DFT results

With GFN1-xTB (tight binding), we obtain for wurtzite boron phosphide (P63mc, No. 186) (-1% equibiaxial strain in (0001)) a min. optical phonon freq. at Γ (imag. as negative) of 192.1 cm-1.
Calculations on tetragonal GaBP2 (P-4m2, No. 115) with PBE+D3(BJ) (remark: doubtful: it includes the strain energy of another functional's geometry) yield an enthalpy of mixing ΔH_mix from the F-43m end members BP and GaP of 235.5 meV/atom.
With DFT-LDA, we obtain for Heusler ScCu2Al a C44 of 79.81 GPa, a Poisson's ratio from the Hill-averaged bulk and shear moduli of 0.307, an isotropic aggregate VP of 5.919 km/s, a vt (polycrystal) of 3.122 km/s and a Debye temperature (elastic) of 432.9 K.
Calculations on hexagonal lanthanum iodide (LaI3) (P63/m, No. 176) with HSE06@PBE yield a calculated Eg of 4.19 eV. In the lab, LaI3 (Cmcm) shows a band gap of 3.3 eV.
With rSCAN, we obtain for In2AlN3 (P3m1) an electron band mass of 0.10 m_e.
Calculations on B1 calcium sulfide with GGA-PBEsol yield a calculated Eg of 2.16 eV. When it is measured, the band gap is 4.4 eV (indirect).
With GGA-PBEsol, we obtain for B2 LuHg a C44 of 46.72 GPa, a Poisson's ratio from the Hill-averaged bulk and shear moduli of 0.321, an isotropic aggregate VP of 3.063 km/s, a vt (polycrystal) of 1.574 km/s and a Debye temperature (elastic) of 184.0 K.
Calculations on tetragonal NbSiC2 (P-4m2, No. 115) with PET-OMAD-S (machine-learned potential) yield a min. optical phonon freq. at Γ (imag. as negative) of 104.7 cm-1.
Calculations on tetragonal IrCu (P4/mmm, No. 123) with GGA-PBEsol yield a bulk resistivity at room temperature of 14.6 micro-ohm cm.
Calculations on rock-salt ScS (Fm-3m) with GGA-PBEsol yield a density of states within about 0.4 eV of the Fermi energy of 0.491 states/eV per atom.
With GGA-PBE, we obtain for rock-salt CaO (Fm-3m) a volume per atom of 14.1 Å³/atom. Experimentally, it has a volume of 13.97 Å³/atom (293 K, diffraction).
Calculations on half-Heusler LiAlSi (-2% equibiaxial strain in (110)) with GGA-PBEsol yield a strain energy Es of 7.000 meV/atom and an average in-plane normal stress (+ tensile, − compressive) of -3.408 GPa.
Calculations on tetragonal MgZnTe2 (P-4m2, No. 115) (-1.5% equibiaxial strain in (001)) with GGA-PBEsol yield a volume per atom of 30.1 Å³/atom.
With PBEsol+D3(BJ), we obtain for SrNa (Pm-3m) a heat of formation of 0.04 eV per atom.
With GGA-PBEsol, we obtain for cubic TiAl2 (Fm-3m, No. 225) a density ρ of 2.914 g/cm^3, a mean nearest-neighbor separation of 2.661 Å, a lattice constant a of 6.146 Å and a ⟨dNN⟩ (Ti site, 8-fold coordination) of 2.661 Å. Experimentally, TiAl2 (I41/amd) has a density of 3.512 g/cm³ (X-ray density).
With GGA-PBEsol, we obtain for Ba2N (R-3m) a density of states within about 0.2 eV of the Fermi energy of 0.668 states/eV per atom, a Fermi-surface average of vF of 2.781 10⁵ m/s, a Drude ħω_p (rms average over x, y and z) of 2.234 eV, a Drude ħω_p (ab-plane component) of 2.626 eV, a ħω_p,c of 1.087 eV and a bulk resistivity × MFP, directional mean of 29.34 10⁻¹⁶ Ω m².
With PBEsol+D3(BJ), we obtain for rhombohedral zinc silicon nitride (ZnSiN2) (R3m, No. 160) (-0.75% equibiaxial strain in (0001)) a harmonic mean of the directional hole effective masses of 0.596 m_e.
Calculations on tetragonal HfSiSe4 (I41/amd, No. 141) with GGA-PBEsol yield a heat of formation of -0.73 eV per atom.
With GGA-PBEsol, we obtain for NbTa (Pm-3m) a heat of formation of 0.00 eV per atom.
Calculations on AlB2-type MgB2 (P6/mmm) with DFT-LDA yield a density of states within about 0.4 eV of the Fermi energy of 0.235 states/eV per atom.
With GGA-PBEsol, we obtain for calcite-type cadmium carbonate (12 GPa) (remark: without LO-TO splitting) a highest Γ-point phonon frequency of 1456 cm-1. In the lab, CdCO3 (R-3c) at ambient pressure shows a highest zone-centre phonon of 1393 cm⁻¹ (powder, Raman at ambient conditions).
With DFT-LDA, we obtain for AlBP2 (P3m1) (+0.5% biaxial strain in the (11-20) plane) (remark: doubtful: the gap is so narrow that the bands may be inverted) an electron band mass of 0.28 m_e.
With GGA-PBEsol, we obtain for hexagonal lanthanum scandate (LaScO3) (P-6m2, No. 187) (1.5 GPa) a relative change in volume ΔV/V0 of -1.270 %.
Calculations on fluorite calcium fluoride (+2% equibiaxial strain in (111)) with PBE+D3 yield a harmonic mean of the directional hole effective masses of 2.069 m_e, a strain energy Es of 4.019 meV/atom and an average in-plane normal stress (+ tensile, − compressive) of 2.228 GPa.